DFT results

[PET-MAD-S 1.6+D3(BJ) (machine-learned potential)] ScZn3GaO6 (R3m, No. 160): elastic tensor component C44 = 45.52 GPa, νH = 0.350, polycrystalline longitudinal sound velocity = 6.737 km/s, polycrystalline shear wave velocity = 3.233 km/s, θD from elastic constants = 481.2 K
[rMS-RPBEl] Ta3N (P-6m2, No. 187): volume = 14.7 Å³/atom
[r2SCAN+rVV10] Sr4GeS5 (I4, No. 79): harmonic average of the effective mass of holes over crystal directions = 1.611 m₀
[r2SCAN meta-GGA] HgAl2PbBr4 (C2/m, No. 12): average Al-site bond length (8 nearest neighbors) = 3.292 Å
[r2SCAN meta-GGA] Hf3ZrN4 (Pmm2, No. 25), at the lattice parameters of Hf3TiN4: intrinsic resistivity at 300 K = 15.5 uOhm cm
[BEEF-vdW] SrCdZn2Si2 (P-3m1, No. 164): volume = 21.3 Å³/atom
[r2SCAN meta-GGA] Cu3AuIn8 (Pm-3m) (remark: doubtful: differences from other cells or methods may come from unequal k-meshes, smearings or other settings): directionally averaged linear coefficient of thermal expansion (CTE) at 300 K = 18.63 ppm/°C, mode-averaged Grüneisen parameter at T = 300 K = 2.081
[PET-MAD-S 1.6 (machine-learned potential)] cobalt triantimonide skutterudite: volume = 23.2 Å³/atom [observed: volume = 23.69 Å³/atom (diffraction)]
[DFT (PBEsol)] LaSc2In2N5 (Imm2): E_form = -0.95 eV per atom
[AM05] wurtzite aluminum antimonide: volume = 29.7 Å³/atom [observed: AlSb (F-43m): volume = 28.86 Å³/atom (diffraction)]
[r2SCAN+rVV10] η-manganese(II) nitride, biaxial ε∥ = +1.5%, (001) plane: volume = 10.7 Å³/atom
[rMS-RPBEl] In2TlAl2Sb5 (Imm2, No. 44), external pressure of 3 GPa: calculated direct band gap = 0.258 eV
[HSE06 hybrid DFT] tetragonal palladium monoxide: calculated energy band gap = 0.90 eV [observed: band gap = 1.0 eV]
[optPBE-vdW] TaVSn (Imma, No. 74): volume = 17.8 Å³/atom
[DFT-LDA] Al2PAsO8 (Cmmm), +3.6% shear strain between [001] and [100]: calculated direct band gap = 1.850 eV
[r2SCAN meta-GGA] Mg2Cd2HgTe5 (Imm2, No. 44), biaxial ε∥ = -1.6%, (100) plane: volume = 34.1 Å³/atom
[r2SCAN meta-GGA] Cs2AsCl5 (I4mm, No. 107), at the lattice parameters of Fr2AsCl5 (remark: without LO-TO splitting): ω_max(Γ) = 366 cm-1
[HSE12] Ti3AlB (Pm-3m): softest optical mode frequency at q = 0 (negative if unstable) = 218.0 cm-1
[r2SCAN+D3(BJ)+SOC] AgInSn (P42/mmc, No. 131): volume = 24.1 Å³/atom
[optB86b-vdW] B2 TiCu: volume = 14.3 Å³/atom [observed: TiCu (P4/mmm): volume = 14.08 Å³/atom (diffraction)]
[DFT-LDA] TiHfZn4 (F-43m, No. 216), at the lattice parameters of TiNbZn4 (remark: doubtful: differences from other cells or methods may come from unequal k-meshes, smearings or other settings): maximum spin magnetic moment on a single atom = 0.671 Bohr magnetons
[HSE06 hybrid DFT] Ba3SrAsBiO (Imm2, No. 44): E_form = -1.66 eV per atom
[r2SCAN+rVV10] SnCl2 (tin(II) chloride) (C2/m, No. 12): volume = 27.0 Å³/atom [observed: SnCl2 (Pnma): volume = 26.49 Å³/atom (diffraction)]
[r2SCAN meta-GGA] YCoC2 (Amm2, No. 38): volume = 11.9 Å³/atom
[r2SCAN meta-GGA] Cd4ZnSe5 (I-4m2) (remark: without LO-TO splitting): ω_max(Γ) = 211 cm-1
[MACE-MPA-0 (machine-learned potential)] Sr2GaTaO6 (strontium gallium tantalate) (C2/m, No. 12): E_form = -2.92 eV per atom
[HSE12s+SOC] RuPt2Al4 (R-3m, No. 166): density of states N(E) averaged over approximately EF ± 0.2 eV = 0.217 states/eV per atom
[DFT (PBEsol)] B2 YAu (Pm-3m): volume = 22.3 Å³/atom [observed: volume = 22.54 Å³/atom (diffraction)]
[optB88-vdW] IrPt2Cu (Pmmm, No. 47): softest optical mode frequency at q = 0 (negative if unstable) = 90.24 cm-1
[DFT (PBEsol)] Ru2Pt (P-62m, No. 189): phonon resistivity ρph perpendicular to c at T = 300 K = 25.50 uOhm cm, 300 K lattice-scattering resistivity along c = 18.86 uOhm cm, total EPC strength λ = 0.633, average distance an electron travels between collisions at 300 K = 3.152 nm
[WC+SOC] Ga4SnSb2Te (I-42m, No. 121), external pressure of 8 GPa: calculated energy band gap = 0.27 eV
[DFT (PBEsol)] CsScS2 (P63/mmc, No. 194), -1.5% axial strain in the [1-100] direction: softest optical mode frequency at q = 0 (negative if unstable) = 50.07 cm-1